Computed values

When ZrV2Se4Te2 (space group P3m1) (spin-paired calculation) is calculated with rev-vdW-DF2, the volume is 23 Å³ per atom. We ran r2SCAN on LaMnGe (space group P4/nmm) (remark: doubtful: it relaxed to a cell whose proportions differ from the given one's by over 8%) and found that its volume is 23 Å³ per atom. We ran r2SCAN on Ca2PdIr3Ge2P2 (space group C2) and found that its volume is 17 Å³ per atom. When Mn2IrCo2PdGa2 (space group P-4m2) is calculated with r2SCAN, the volume is 13 Å³ per atom. When Mo3Al4 (space group I4/mmm) is calculated with PBEsol, the volume is 15 Å³ per atom. We ran HSE06 on CoCu3Al6 (space group P3m1) and found that its volume is 14 Å³ per atom. We ran HSE06 on CsRbV2N4 (space group F-43m) (biaxially strained by -3.6% in the (001) plane) and found that its volume is 17 Å³ per atom. When CaCu2GeS4 (space group I-42m) is calculated with PBEsol+D3(BJ), the volume is 19 Å³ per atom. When MgCdSc3Ag (space group I4/mmm) (biaxially strained by -2% in the (110) plane) is calculated with PET-MAD-S 1.6 (machine-learned potential), the volume is 21 Å³ per atom. We ran PBEsol on CsBrF6 (cesium hexafluorobromate) (space group R-3m) (under uniaxial strain of -1.5% in the [0001] direction) and found that its volume is 19 Å³ per atom. When unstrained CsBrF6 (R-3) is measured, the volume is 17.48 Å³/atom (diffraction). We ran PBEsol+D3 on CsNa2P (space group Fm-3m) and found that its volume is 26 Å³ per atom. When UB12 (uranium dodecaboride) (space group Fm-3m) is calculated with r2SCAN-L, the volume is 8 Å³ per atom. Measurements on it find a volume of 8.01 Å³/atom (diffraction). When C42F28 (space group P-1) is calculated with HSE06+D3, the volume is 12 Å³ per atom. When RhGa (space group P213) (biaxially strained by +1% in the (001) plane) is calculated with PBEsol, the volume is 14 Å³ per atom. Experiment gives unstrained RhGa (Pm-3m) a volume of 13.55 Å³/atom (diffraction). When NbSeS (space group P-3m1) (P-3m1 configuration, 25% heteroatomic pairs) is calculated with GFN1-xTB (tight binding), the volume is 16 Å³ per atom. We ran r2SCAN on Co4Al2Si3Ge (space group Cm) and found that its volume is 12 Å³ per atom. We ran EAM (force field) on MgZr6Al (space group Cmmm) (ordered Cmmm structure) and found that its volume is 22 Å³ per atom. When VMoP2 (space group P-3m1) is calculated with PBEsol, the volume is 14 Å³ per atom. When Bi3NbO7 (space group C2221) (biaxially strained by +2.4% in the (010) plane) is calculated with CHGNet 0.3.0+D3(BJ) (machine-learned potential), the volume is 15 Å³ per atom. When Ti5Ta (space group Amm2) is calculated with r2SCAN, the volume is 17 Å³ per atom. When K2LiScBr6 (space group P4/mbm) is calculated with LDA, the volume is 27 Å³ per atom. When ZrTa4Mo (space group Amm2) (biaxially strained by -1.5% in the (010) plane) is calculated with EAM (force field), the volume is 18 Å³ per atom. When NaRuFeP2 (space group F222) (ordered F222 structure) is calculated with r2SCAN, the volume is 14 Å³ per atom. When TaPd3Rh5 (space group Imm2) is calculated with r2SCAN, the volume is 14 Å³ per atom.